Simulation summary

Co1 O6 Pb2 Te1 in Fm3̄m by DFT (PBEsol) (remark: not the ground state) => N(E) within ~0.2 eV of EF 0.663 states/eV per atom, spin polarisation near the Fermi level -98.99 %, maximum local spin moment 2.508 μB; vs experiment: Co1 O6 Pb2 Te1 (monoclinic ordered double perovskite, P21/c): ordered moment = 2.43 μB (for Co, 5 K, neutron powder diffraction)
Ni1 O6 Os1 Sr2 in P4/mmm by PET-OMat-S (machine-learned potential) => Hill-averaged shear modulus GH 62.13 GPa, VRH-averaged elastic modulus E 159.8 GPa, single-crystal elastic constant C11 199.8 GPa, single-crystal elastic constant C12 86.70 GPa, single-crystal elastic constant C13 78.55 GPa, single-crystal elastic constant C33 234.5 GPa
Ba2 O6 Sn1 Ti1 in P4/mmm by MS2 (remark: doubtful: it includes the strain energy of another functional's geometry) => ΔHf -2.87 eV/atom
chalcopyrite CuAlS₂ by DFT (PBE) => cell volume per atom 18.9 A^3/atom; vs experiment: volume = 18.38 Å³/atom (diffraction)
PdSi in P213 by MACE-MPA-0 (machine-learned potential) => isotropic aggregate VP 4.313 km s⁻¹, polycrystalline shear wave velocity 1.718 km s⁻¹, Debye temperature from elastic wave velocities 239.5 K
ordered Si₀.₅Ge₀.₅ in P3m1, (101̄0)-plane biaxial strain: +2%, cell clamped out of plane by DFT (PBEsol) (remark: without LO-TO splitting) => maximum zone-center phonon frequency (no LO-TO splitting) 460 1/cm; vs experiment: Si0.5Ge0.5 (diamond-type random alloy, Fd-3m): highest zone-centre phonon = 490 cm⁻¹ (film, 300 K, Raman scattering)
Lu1 Na1 S2 in R3̄m by HSE06@PBE => calculated Eg (direct) 4.368 eV
In9 La2 Mg1 in P3̄m1, (0001)-plane biaxial strain: +3%, cell clamped out of plane by r²SCAN+rVV10 => N(E) within ~0.4 eV of EF 0.510 states/eV per atom
Mo1 S4 V1 in P6̄m2 by HSE06 hybrid DFT => maximum local spin moment 0.988 μB
WSTe, sheet by PBEsol+SOC => calculated Eg (direct) 1.405 eV
ferroelectric orthorhombic ZrO₂, biaxially strained by -1% in the (001) plane by r2SCAN meta-GGA (remark: doubtful) => electron effective mass 1.26 m₀
Fe1 Ni1 in Pmmn by DFT-LDA => net magnetic moment μ 1.54 μB/atom; vs experiment: Fe0.5Ni0.5 (alloy, Fm-3m): saturation moment per atom = 1.69 μB (experimental value quoted from Swartzendruber et al.)
Cu1 Ge2 Sr1 Zn1 in I4̄m2, biaxially strained by +0.75% in the (001) plane by DFT (PBE) => cell volume per atom 20.0 A^3/atom
Li1 Na1 Nb2 O6 in R3 by DFT (PBE) => lattice parameter a 5.393 angstrom, c-axis lattice parameter 14.00 angstrom, calculated density 4.402 g/cm3, mean nearest-neighbour distance 1.960 angstrom
Pt2In3Ga in P-4m2, -2% uniaxial strain along [100] by DFT (PBE) => N(E) within ~0.2 eV of EF 0.410 states/eV per atom, E_strain 1.894 meV/atom, σ_uniaxial (tensile > 0) -1.371 GPa
C2 In2 Sc3 Sr3 in P4̄m2 by r2SCAN meta-GGA => ΔHf -0.20 eV/atom
S3 Sb2 in C2/m, biaxially strained by +3% in the (001) plane by r²SCAN+D3(BJ) => cell volume per atom 26.2 A^3/atom; vs experiment: unstrained S3 Sb2 (Pnma): volume = 24.41 Å³/atom (diffraction)
Ta2O5 in Cmmm, +2% biaxial strain in the (100) plane, other dimensions held by GLLB-SC => calculated Eg (direct) 4.843 eV; vs experiment: unstrained Ta2O5 (Amm2): band gap = 4.0 eV (powder, diffuse reflectance)
Re1 S4 Se4 W3 in P3m1, at 4 gigapascals by rSCAN => N(E) within ~0.4 eV of EF 0.216 states/eV per atom
Si7C in C2/m, +0.75% biaxial strain in the (001) plane by r2SCAN meta-GGA => distance from carbon to the furthest atom in its first coordination sphere 2.129 angstrom, perpendicular strain ε⊥ along the (001) normal -0.331 %
O4 Ti1 V1 in Cmmm, biaxially strained by -2.4% in the (100) plane by DFT (PBEsol) => distance from vanadium to the furthest atom in its first coordination sphere 1.938 angstrom, perpendicular strain ε⊥ along the (100) normal 0.892 %
Ga2 In1 N3 in P3m1 by DFT (PBEsol) (remark: doubtful: it includes the strain energy of another functional's geometry) => ΔHf -0.30 eV/atom
ordered W₀.₅Mo₀.₅Se₂ in P2₁/m, +2.4% axial strain in the [100] direction by PBE+D3(BJ) => lattice parameter a 6.051 angstrom, cell parameter along the b axis 3.266 angstrom, c-axis lattice parameter 12.49 angstrom, calculated density 8.046 g/cm3, mean nearest-neighbour distance 2.542 angstrom, shortest Mo–neighbor distance in the first coordination shell 2.506 angstrom
Sr2NBr in R-3m, on the lattice of Sr2NCl by HSE06@PBE => calculated bandgap energy 2.96 eV
Ge1 S1 in R3m, biaxially strained by +0.75% in the (0001) plane by DFT (PBE) => cell volume per atom 21.2 A^3/atom; vs experiment: unstrained Ge1 S1 (Pnma): volume = 20.48 Å³/atom (diffraction)
ordered Sn₀.₂₅Si₀.₇₅O₂ in C2 by DFT (PBEsol) (remark: doubtful) => cell parameter along the b axis 7.182 angstrom
L11 NiCu in R3̄m, -1.5% axial strain in the [0001] direction by DFT (PBEsol) => average transverse strain 0.384 %
cubic BaZrO₃ in Pm3̄m by DFT (PBE) => lattice parameter a 4.231 angstrom, calculated density 6.062 g/cm3, mean nearest-neighbour distance 2.291 angstrom, shortest O–neighbor distance in the first coordination shell 2.116 angstrom, distance from oxygen to the furthest atom in its first coordination sphere 2.116 angstrom; vs experiment: a = 4.192 Å (cubic perovskite), density = 6.26 g/cm³ (cubic, theoretical (X-ray) density)
Co4 Cu1 Ta2 Ti3 in P4mm by MACE-MPA-0 (machine-learned potential) (remark: doubtful: it relaxed to a cell whose proportions differ from the given one's by over 8%) => bulk modulus B0 171 GPa
Al1 Ti1 in P6̄m2 by DFT-LDA => N(E) within ~0.2 eV of EF 1.271 states/eV per atom, average Fermi velocity 2.903 10⁵ m/s, maximum local spin moment 0.001 μB
As2 Co1 Na2 Ni1 in P4̄m2, biaxially strained by -1.5% in the (110) plane by PET-OMat-S (machine-learned potential) => cell volume per atom 17.8 A^3/atom
TiTa2NbC4 in R3m, -2% biaxial strain in the (0001) plane by rev-vdW-DF2 => N(E) within ~0.2 eV of EF 0.298 states/eV per atom